Task: estimate the r2SCAN result for CN3Ti8 (P2/m, no. 10).
Answer: volume per atom 12.5 Å³ per atom

Task: estimate the PBE result for Co2GeSi (P21/c).
Answer: volume per atom 12.5 Å³ per atom

Q: What does PET-OMat-S (machine-learned potential) give for FeMn5Sn2 (Amm2, no. 38) ((010) plane strained biaxially by +2.4%)?
A: The volume per atom is 14.4 Å³ per atom.

Q: What does PBEsol give for Al3Co (Pm-3m, no. 221) (uniaxially strained by -1.5% along [111])?
A: The volume per atom is 13.2 Å³ per atom.

Task: estimate the PBEsol result for YCuOSe (R3m).
Answer: volume per atom 17.4 Å³ per atom

Q: What does PET-MAD-S 1.6 (machine-learned potential) give for Zr3Mo3Bi2 (R32) (-1% biaxial strain in the (0001) plane)?
A: The volume per atom is 19.4 Å³ per atom.

Task: estimate the r2SCAN result for HfO8Si2Zr (Amm2, no. 38).
Answer: volume per atom 11.1 Å³ per atom

Q: What does EAM (force field) give for B2 cobalt aluminide (Pm-3m, no. 221) (uniaxially strained by +2% along [111])?
A: The volume per atom is 11.1 Å³ per atom.

Task: estimate the rigid-ion Morse (force field) result for O8SiTi3 (P2/m, no. 10).
Answer: volume per atom 9.9 Å³ per atom

Task: estimate the LDA result for Ta2W (Fmmm) (+0.75% uniaxial strain along [100]).
Answer: volume per atom 16.5 Å³ per atom

Q: What does PBE+D3 give for SnGe (R3m) (+0.8% biaxial strain in the (0001) plane)?
A: The volume per atom is 30.7 Å³ per atom.

Task: estimate the PET-OMat-S (machine-learned potential) result for As2CaPd2 (I4/mmm, no. 139) ((001) plane strained biaxially by -1.5%).
Answer: volume per atom 19.2 Å³ per atom

Task: estimate the r2SCAN result for Si3Ge3N8 (Pm) (-2.25% biaxial strain in the (001) plane).
Answer: volume per atom 11.0 Å³ per atom

Q: What does PET-OMat-S (machine-learned potential) give for Al7As6P (Imm2, no. 44) ((001) plane strained biaxially by -0.5%)?
A: The volume per atom is 23.0 Å³ per atom.

Task: estimate the rev-vdW-DF2 result for PbSSeSn (Pm, no. 6).
Answer: volume per atom 26.9 Å³ per atom

Task: estimate the r2SCAN result for W2C (P-31m) (-1.5% biaxial strain in the (0001) plane).
Answer: volume per atom 12.3 Å³ per atom

Task: estimate the rev-vdW-DF2 result for F6Rb2TlW (Fm-3m, no. 225).
Answer: volume per atom 20.6 Å³ per atom

When InN (P63mc) is measured, the volume is 15.39 Å³/atom (diffraction).
Q: What does PET-OMAD-S (machine-learned potential) give for B1 indium nitride (geometry optimized from Pmmn)?
A: The volume per atom is 12.6 Å³ per atom.

Task: estimate the LDA result for ordered Sn2.5Ge0.5C2 (R3m, no. 160) (at a pressure of 15 GPa).
Answer: volume per atom 15.4 Å³ per atom

Q: What does optB88-vdW give for AgCrSeTe (R3m, no. 160) ((0001) plane strained biaxially by +1.5%)?
A: The volume per atom is 27.9 Å³ per atom.

In experiments on unstrained Sb2S3 (Pnma), the volume is 24.37 Å³/atom (diffraction).
Q: What does r²SCAN+D3(BJ) give for antimony trisulfide (R-3m, no. 166) ((0001) plane strained biaxially by +1.2%)?
A: The volume per atom is 24.5 Å³ per atom.

Task: estimate the PBEsol result for Lu4PdGe8 (Pmm2).
Answer: volume per atom 19.0 Å³ per atom

Q: What does PBE+D3(BJ) give for ordered W0.75Mo0.25S2 (P-6m2, no. 187) (at a pressure of 4 GPa)?
A: The volume per atom is 16.4 Å³ per atom.

Task: estimate the PET-OMAD-S (machine-learned potential) result for Sc2Nb2AuCu (Cm) (-0.75% biaxial strain in the (001) plane).
Answer: volume per atom 17.7 Å³ per atom

Measurements on CSTi2 (P63/mmc) at ambient pressure find a volume of 12.49 Å³/atom (diffraction).
Task: estimate the revTPSS result for CSTi2 (P63/mmc, no. 194) (at a pressure of 8 GPa).
Answer: volume per atom 11.9 Å³ per atom

Q: What does r2SCAN give for ordered Ge0.5Si0.5C (P3m1, no. 156) ((0001) plane strained biaxially by -1%)?
A: The volume per atom is 11.0 Å³ per atom.

Task: estimate the LDA result for GeO6Si2 (C2, no. 5) (uniaxially strained by +1.6% along [100]).
Answer: volume per atom 12.2 Å³ per atom

Q: What does PET-OMAD-S (machine-learned potential) give for ordered Si0.5Ge0.5 (Pmma, no. 51) ((010) plane strained biaxially by -1%)?
A: The volume per atom is 20.9 Å³ per atom.

Q: What does MACE-MPA-0+D3(BJ) (machine-learned potential) give for ordered HfS0.5Se1.5 (P3m1, no. 156) ((0001) plane strained biaxially by -1%)?
A: The volume per atom is 22.9 Å³ per atom.

Q: What does GFN1-xTB (tight binding) give for Bi4GeTe7 (P-3m1, no. 164) ((0001) plane strained biaxially by +3%)?
A: The volume per atom is 29.3 Å³ per atom.

Task: estimate the LDA result for CdO2Sn (P4mm, no. 99).
Answer: volume per atom 15.9 Å³ per atom

Task: estimate the r²SCAN+rVV10 result for CdZnC2S6 (R-3).
Answer: volume per atom 18.3 Å³ per atom